| compound | symmetry | case | theory | remark | result | experiment |
|---|---|---|---|---|---|---|
| Ti4AuCu | P4/mmm | - | LDA | - | density of states within about 0.2 eV of the Fermi level 0.633 states/eV per atom | - |
| GaLi₂Rh | P4/mmm | - | AM05 | - | volume 13.4 Å³/atom | GaLi2Rh (F-43m): volume = 13.72 Å³/atom (diffraction) |
| InTlCs₂O₄ | P2/m | - | MACE-MPA-0 (machine-learned potential) | - | bulk modulus 74 GPa | - |
| ZnAu₃ | Cmmm | - | HSE03 | - | computed band gap 0.00 eV | - |
| FrRbK2OBr2 | I4mm | - | PBEsol | doubtful | static dielectric constant 8.4 | - |
| PtWZr₆ | I4/mmm | uniaxial [110] strain of -0.8% | PET-MAD-S 1.6 (machine-learned potential) | - | lowest optical phonon at the zone centre (negative if imaginary) 89.95 cm⁻¹ | - |
| Ni₂YGe₂ | Fmmm | - | PBEsol | - | computed band gap 0.00 eV | - |
| CuTl3As2Se2 | P-4m2 | - | r2SCAN | doubtful | lattice thermal conductivity along the c axis at 300 K 2.710 W/(m K) | - |
| C54 TiSi₂ | Fddd | +0.8% biaxial strain parallel to (100) | HSEsol | - | density of states within about 0.2 eV of the Fermi level 0.292 states/eV per atom | - |
| MgSF | C2/m | - | PBEsol+D3 | - | volume 16.2 Å³/atom | - |
| CoPt3 | Pm-3m | -3% biaxial strain in the (001) plane | r2SCAN | - | density of states within about 0.2 eV of the Fermi level 0.798 states/eV per atom; mean Fermi velocity 4.171 10⁵ m/s; spin polarisation near the Fermi level -11.46 %; largest spin moment on one atom 2.251 μB; energy relative to the unstrained cell 30.09 meV/atom; mean in-plane stress, positive in tension -11.60 GPa | unstrained CoPt3 (Pm-3m): ordered moment = 1.64 μB (for Co, polarized neutron diffraction) |
| MgPb3S2Se2 | R3m | - | HSE06 | - | computed band gap 0.77 eV | - |
| GeGaSbS | P3m1 | - | vdW-DF3-opt2 | - | volume 25.6 Å³/atom | - |
| Ca6S5Se | C2/m | at 4 GPa | PBEsol | - | volume 21.5 Å³/atom | - |
| VIn3O4Cl4 | Fmm2 | - | HSE06+D3(BJ) | - | computed band gap 3.13 eV | - |
| Al₄Pd₃Ir | P4/mmm | - | r²SCAN+SOC | - | formation energy -0.92 eV/atom | - |